{"formula": "Ag4Al", "sg": "Immm, No. 71", "xc": "PBEsol", "remark": "without LO-TO splitting", "highest-frequency Γ mode without LO–TO splitting [cm^-1]": 216}
{"formula": "BaMgAu2In2", "sg": "P-3m1, No. 164", "xc": "PBEsol", "bulk elastic modulus [GPa]": 57}
{"formula": "Be2CuInS4", "sg": "I-42m, No. 121", "xc": "r2SCAN+D4", "remark": "without LO-TO splitting", "highest-frequency Γ mode without LO–TO splitting [cm^-1]": 554}
{"formula": "Y2RhAgAl4", "sg": "Amm2", "xc": "PBEsol+DMFT", "calculated energy band gap [eV]": 0.0}
{"formula": "EuCa2Zn2", "sg": "Cmmm, No. 65", "xc": "r²SCAN", "bulk elastic modulus [GPa]": 26}
{"formula": "GaBNSb", "sg": "P3m1, No. 156", "xc": "PET-OMat-S (machine-learned potential)", "remark": "without LO-TO splitting", "highest-frequency Γ mode without LO–TO splitting [cm^-1]": 770}
{"formula": "ScTaO4", "sg": "I-4m2", "case": "-1.5% uniaxial strain along [001]", "xc": "PBEsol", "calculated energy band gap [eV]": 2.6}
{"formula": "Hg2Zn3S5", "sg": "R3m, No. 160", "xc": "PBEsol", "Debye temperature from elastic constants [K]": 244.4}
{"formula": "NaAlZrO4", "sg": "I-4, No. 82", "xc": "HSEsol", "average volume per atom [A^3/atom]": 16}
{"formula": "ZrW5N6", "sg": "P-3m1, No. 164", "xc": "PET-OMAD-S (machine-learned potential)", "average volume per atom [A^3/atom]": 10}
{"formula": "BiSBr (bismuth sulfobromide)", "sg": "P3m1, No. 156", "xc": "HSE06+D3", "cell length a [Å]": 4.060, "unit cell dimension c [Å]": 6.421, "crystal density [g/cm^3]": 5.815, "avg. NN distance rNN [Å]": 2.823, "measured": "BiSBr (Pnma): density 6.83 g/cm³ (298 K, X-ray)"}
{"formula": "SnSi4Ge2C", "sg": "Pm, No. 6", "case": "(001) plane strained biaxially by -1%", "xc": "HSE06", "min. optical phonon freq. at Γ (imag. as negative) [cm^-1]": 46.43}
{"formula": "Ca2Co4B4ON", "sg": "Cmmm, No. 65", "case": "+2.4% uniaxial strain parallel to [100]", "xc": "CHGNet 0.3.0 (machine-learned potential)", "remark": "without LO-TO splitting", "highest-frequency Γ mode without LO–TO splitting [cm^-1]": 1120}
{"formula": "TaWSe3Te", "sg": "P3m1, No. 156", "case": "under +4.5% shear between [0001] and [1-100]", "xc": "rVV10", "average DOS within approximately ±0.2 eV of the Fermi level [states/eV per atom]": 0.560, "E(ε) − E(0) [meV/atom]": 1.222, "shear stress τ [GPa]": 0.245}
{"formula": "Cu3Pt", "sg": "Pm-3m, No. 221", "xc": "r²SCAN", "elastic modulus C44 [GPa]": 84.27, "isotropic Poisson ratio (VRH)": 0.357, "polycrystalline longitudinal sound velocity [km s⁻¹]": 4.591, "transverse sound velocity vt of the polycrystalline aggregate [km s⁻¹]": 2.166, "Debye temperature from elastic constants [K]": 312.3}
{"formula": "PdHgS2", "sg": "P3m1, No. 156", "xc": "PBEsol", "remark": "without LO-TO splitting", "highest-frequency Γ mode without LO–TO splitting [cm^-1]": 294}
{"formula": "RbSc2Cl7", "sg": "Cmmm, No. 65", "xc": "r²SCAN", "effective mass of electrons [m_0]": 1.39}
{"formula": "chalcopyrite lithium indium telluride", "case": "(110) plane strained biaxially by +2.4%", "xc": "r2SCAN+D3(BJ)", "total (electronic + ionic) dielectric constant": 9, "measured": "unstrained LiInTe2 (tetragonal, I-42d): static permittivity 7.9"}
{"formula": "delafossite PdCoO2", "sg": "R-3m, No. 166", "case": "(0001) plane strained biaxially by +1.2%", "xc": "r²SCAN", "average DOS within approximately ±0.2 eV of the Fermi level [states/eV per atom]": 0.126, "E(ε) − E(0) [meV/atom]": 3.728, "direction-averaged in-plane stress σip (positive for tension) [GPa]": 4.742}
{"formula": "LaYAl2", "sg": "P4/mmm, No. 123", "xc": "r2SCAN+SOC", "remark": "doubtful", "average Fermi velocity [10⁵ m/s]": 4.852}
{"formula": "Zr3HfCN3", "sg": "I4mm, No. 107", "xc": "r²SCAN", "calculated energy band gap [eV]": 0.0}
{"formula": "MgP4 (magnesium tetraphosphide)", "sg": "P21/c, No. 14", "case": "pressure: 2.5 GPa", "xc": "r²SCAN", "average volume per atom [A^3/atom]": 19, "measured": "MgP4 (P21/c) at ambient pressure: volume 19.46 Å³/atom (diffraction)"}
{"formula": "GaNbO4", "sg": "I-4", "xc": "mBEEF", "effective mass of electrons [m_0]": 0.79}
{"formula": "ScAl3N4", "sg": "Pm, No. 6", "case": "(100) plane strained biaxially by +1%", "xc": "r²SCAN", "E(ε) − E(0) [meV/atom]": 2.304, "direction-averaged in-plane stress σip (positive for tension) [GPa]": 3.354}